[DFT (r2SCAN)] C3 N6 Y2 in R-3c, T = 300 K: lattice thermal conductivity (a) = 4.3 W/(m K), lattice thermal conductivity (b) = 4.3 W/(m K), lattice thermal conductivity (c) = 6.3 W/(m K)
[hybrid DFT (HSE06)] Fe1 Rh2 S4 in Fd-3m: calculated least direct gap = 1.65 eV
[r2SCAN+rVV10 and r2SCAN] K2 Pd3 Se4 in Fddd: hole polaron mass = 1.8 m_e
[r2SCAN + spin-orbit coupling] As2 Ba1 V2 in I4/mmm: magnetic anisotropy constant = 0.12 MJ/m³, magnetic anisotropy energy = 0.043 meV per magnetic atom
[r2SCAN+rVV10] K2 Mg1 Sn1 Te4 in I-42m: rms displacement at 298 K (K, c) = 0.148 Å, rms displacement at 298 K (K, perpendicular to c) = 0.163 Å, rms displacement at 298 K (Mg, c) = 0.117 Å, rms displacement at 298 K (Mg, perpendicular to c) = 0.152 Å, rms displacement at 298 K (Sn, c) = 0.106 Å, rms displacement at 298 K (Sn, perpendicular to c) = 0.125 Å
[r2SCAN + spin-orbit coupling] Co1 Pt3 Rh2 in P21/m: orbital moments (spins along [1 0 −0.22], Co) = 0.074 μB, orbital moments (spins along b, Co) = 0.071 μB
[r2SCAN + spin-orbit coupling] Co5Rh2 in C2/c: orbital moments (spins along [0.45 0 1], Rh) = 0.059 μB, orbital moments (spins along [−0.80 0 1], Rh) = 0.059 μB
[r2SCAN with HSE06 band edges] wurtzite ZnO, substitutional germanium impurity at the zinc site, Δμ at the growth limit of lowest defect ΔHf (remark: further charges may be stable): formation energy with Fermi level in mid gap = -1.53 eV
[r2SCAN + spin-orbit coupling] Fe2 In1 La1 in Pmma: orbital moments (spins along c, La) = -0.023 μB, orbital moments (spins along c, In) = 0.002 μB, orbital moments (spins along a, La) = -0.015 μB, orbital moments (spins along a, In) = -0.004 μB
[r2SCAN + spin-orbit coupling] Co7 Fe1 in P4/mmm: orbital moments (spins along c, Fe) = 0.054 μB, orbital moments (spins along a, Fe) = 0.058 μB
[r2SCAN + spin-orbit coupling] Ir2 Ni1 Rh1 in Pmm2: magnetic anisotropy constant = 1.68 MJ/m³, magnetic anisotropy energy = 0.55 meV per magnetic atom
[DFT (r2SCAN)] Li3 Mn1 O6 Pb1 in P1: distance to the next valence band of its spin = 0.16 eV
[hybrid DFT (HSE06)] monoclinic ZrO2 in P21/c, N on O's site next to Sr on Zr's site (remark: N_O–Sr_Zr(0) is lower with its parts further apart; the host may rearrange around Sr_Zr(0)): binding energy (positive if they attract) (between neutral defects) = 2.69 eV
[DFT (r2SCAN)] Al4 Ir1 Si2 Y1 in P4/mmm: field gradient Vzz (Si) = -0.02 ×10²¹ V/m²
[r2SCAN + spin-orbit coupling] F6 V1 Zr1 in Fm-3m: magnetic anisotropy constant = -0.014 MJ/m³, magnetic anisotropy energy = -0.012 meV per magnetic atom
[DFT (r2SCAN)] NiPtZn2 in I4/mmm: field gradient Vzz (Pt) = 14.3 ×10²¹ V/m², field gradient's asymmetry (Pt) = 0.00
[HSE06 + spin-orbit coupling] Bi2 Ge3 Te6 in R-3m: undoped conductivity over relaxation time (c, 300 K) = 0.0079 ×10¹⁸ per Ω m s, undoped conductivity over relaxation time (c, 600 K) = 0.33 ×10¹⁸ per Ω m s, undoped conductivity over relaxation time (c, 900 K) = 1.2 ×10¹⁸ per Ω m s
[r2SCAN + spin-orbit coupling] Ag2 Co1 Se8 Sn3 in R-3m: orbital moments (spins along c, Ag) = 0.002 μB, orbital moments (spins along a, Ag) = 0.002 μB
[DFT (r2SCAN)] Ba3 Ir1 Mg1 O6 in R-3c: sizes of spin moments (with spin-orbit coupling, Ir) = 0.16 μB, net spin moment (with spin-orbit coupling) = 0.32 μB per formula unit
[r2SCAN+rVV10] NbP(001)/Zn3Mo2O9(001) (remark: this method failed a lab check: work of separation): work of separation = 1.69 J/m²
[r2SCAN+rVV10] Sr2Ni2Ge in R-3m: plasma frequency = 4.05 eV, rms Fermi velocity = 5.27 ×10⁵ m/s, resistivity times mean free path = 17.0 ×10⁻¹⁶ Ω m², lowest plasma frequency = 2.03 eV, highest plasma frequency = 4.75 eV, resistivity times mean free path along best axis = 12.8 ×10⁻¹⁶ Ω m²
[r2SCAN + spin-orbit coupling] LaTeCl in P4/nmm (remark: The undoped crystal's own electrons and holes change the coefficient by 10 μV/K or more up to 10¹⁹ per cm³ at 900 K, and the second set's often at heavier doping and lower temperature too. Those values hang on the gap, and on giving electrons and holes the same relaxation time. r2SCAN usually makes a gap too narrow. HSE06 gives these bands a gap of 0.89 eV): undoped carriers of each sign (300 K) = 1.8e+13 per cm³
[DFT (r2SCAN)] Ir1 Ni2 Sc4 in R-3m: quadrupole coupling size (Ir) = 23.9 MHz, highest NQR line (Ir) = 11.9 MHz
[DFT (r2SCAN)] Al1 Mn3 Y2 in R-3m: Curie Weiss temperature = -779 K
[DFT (r2SCAN)] Al1 Ge1 Li4 Pt2 in P-4m2: field gradient Vzz (Pt) = 4.58 ×10²¹ V/m², field gradient's asymmetry (Pt) = 0.89
[DFT (r2SCAN)] Ca1 F6 Ga1 in Fm-3m: spin wave stiffness = 404 meV Å², exchange stiffness = 1.2 pJ/m
[HSE06 + spin-orbit coupling] ordered MoTe0.5SeS0.5 in P3m1, hole carriers: highest power factor over relaxation time (300 K) = 1.7 ×10¹⁰ W/(m K² s), highest power factor over relaxation time (600 K) = 2.8 ×10¹⁰ W/(m K² s), highest power factor over relaxation time (900 K) = 3.1 ×10¹⁰ W/(m K² s)
[r2SCAN+U shifted to the HSE06 gap] Br1 Ce2 La1 O4 in P2/m: refractive index at long wavelengths = 2.00, electronic permittivity = 4.00, refractive index at 589 nm = 2.10, birefringence at long wavelengths = 0.058, birefringence at 589 nm = 0.089, onset of direct absorption at 1 per μm = 2.24 eV
[r2SCAN+rVV10] As1 Cr1 F1 in C2/m: energy of formation = -1.31 eV/atom
[r2SCAN+U] As2 Eu1 Ru2 in I4/mmm: Curie temperature = 22 K, mean field temperature = 24 K, Curie Weiss temperature = 24 K, magnon bandwidth = 2.3 meV, spin wave stiffness = 16 meV Å², exchange stiffness = 0.48 pJ/m; vs experiment: Curie temperature 17.3 K (for Eu, of the Eu moments, by magnetisation measurements)
[DFT (r2SCAN)] Pd9AuTe2 in P4/mmm: field gradient Vzz (Au) = 5.80 ×10²¹ V/m², field gradient's asymmetry (Au) = 0.00, quadrupole coupling size (Au) = 76.7 MHz, highest NQR line (Au) = 38.4 MHz
[r2SCAN+U] Eu2 Mg1 O7 Si2 in P-421m: Curie temperature = 1.1 K, mean field temperature = 3.4 K, Curie Weiss temperature = 3.4 K, magnon bandwidth = 0.47 meV, spin wave stiffness = 0.37 meV Å², exchange stiffness = 0.01 pJ/m